We ran rev-vdW-DF2 on PdO2F2 in P-1, No. 2 (biaxial ε_∥ = +0.8%, (100) plane) and found that its volume is 12.9 Å³/atom.

When MnRh2Cd4 in P4/mmm, No. 123 is calculated with r2SCAN+rVV10, the volume is 18.3 Å³/atom.

When K3AlF6 in I4/m, No. 87 (same cell size and shape as Rb3AlF6) is calculated with evGW@r2SCAN, the calculated smallest direct gap is 11.35 eV.

We ran PBEsol+D3(BJ) on CH6BF4N3 in R3m (remark: doubtful) and found that its hole mass (harmonic mean over directions) is 3.342 m_e.

We ran MACE-MPA-0+D3(BJ) (machine-learned potential) on stibnite Sb2S3 (biaxial ε_∥ = -1.5%, (100) plane) and found that its energy relative to the unstrained cell is 2.829 meV/atom and its mean in-plane stress, positive in tension is -1.303 GPa.

When Co2B in Fddd, No. 70 is calculated with r²SCAN, the volume is 8.6 Å³/atom. Measurements on Co2B (I4/mcm) find a volume of 8.85 Å³/atom (diffraction).

When Sr3Ag4Si2 in C2/m, No. 12 is calculated with optB88-vdW, the density of states within about 0.2 eV of the Fermi level is 0.486 states/eV per atom.

We ran GGA-PBEsol on Bi2S3 in P31c, No. 159 (biaxial ε_∥ = -0.8%, (0001) plane) and found that its hole mass (harmonic mean over directions) is 0.462 m_e, its energy relative to the unstrained cell is 0.768 meV/atom and its mean in-plane stress, positive in tension is -0.584 GPa.